crystal, symmetry, case, functional, remark, result
Ni7Pd3Au2, P-1, (001) surface, r2SCAN, "on (001), next to Au and Ni", dissociative adsorption barrier of gas-phase O2 (r2SCAN) 0.42 eV; DFT-r2SCAN reaction barrier for O2 dissociation from the adsorbed molecular precursor 0.86 eV; r2SCAN transition-state energy for O2 dissociation 0.42 eV; r2SCAN dissociative adsorption energy of O2 (adjacent fragments) -0.60 eV
Mg2Sc3Hf3N8, C2/m, -, r2SCAN, -, atomic volume 11.3 Å³/atom
Rb2HfO2(O2), C2/c, -, r2SCAN, -, formation energy -2.35 eV per atom
Mo13N24, P-6m2, -, r2SCAN, -, magnetic moment per atom 0.00 μB per atom
Ca4GeSeS4, C2/m, -, r²SCAN+rVV10, -, magnetic moment per atom 0.00 μB per atom
Ti2MoReRh2C3, R3m, (0001) surface, r2SCAN, -, energy of adsorption of H2O (r²SCAN meta-GGA) -0.59 eV; energy of adsorption of NH3 (r²SCAN meta-GGA) -1.12 eV; adsorption energy of H2O relative to that of NH3 at the r²SCAN level 0.52 eV
LiTiV2F15, R3c, -, r²SCAN+U+rVV10, -, interlayer sliding barrier 1.31 meV/Å²
Ca7BeMn8Te8O48, P1, -, r²SCAN+U, -, incompressibility 104 GPa
Li5AuO4, I-4, -, r2SCAN, -, magnetic moment per atom 0.00 μB per atom
NiCuSb2, Pnnm, -, r2SCAN, -, shear modulus μ 43 GPa; Young modulus 113 GPa
Cu2HfO4, I41/a, (112) surface, r²SCAN+U, may be polar, specific surface energy 1.68 J/m2
UZr23CO23N16, Pm, -, r²SCANh, -, atomic volume 14.3 Å³/atom
ScTi4N4, C2/m, -, r2SCAN, -, magnetic moment per atom 0.00 μB per atom
Rb2GdScO4, Pnnm, -, "an estimate of Ce³⁺'s light (r²SCAN+U ΔSCF and a learned potential's force constants, scaled to measurement)", -, predicted energy of the 5d–4f luminescence of Ce³⁺ 1.75 eV
Rb2MnSnSe2S2, P-421m, -, r²SCAN+rVV10, -, formation energy -1.07 eV per atom
Hf5Ir2Cu3AlSn4, P1, -, r2SCAN, -, formation energy -0.57 eV per atom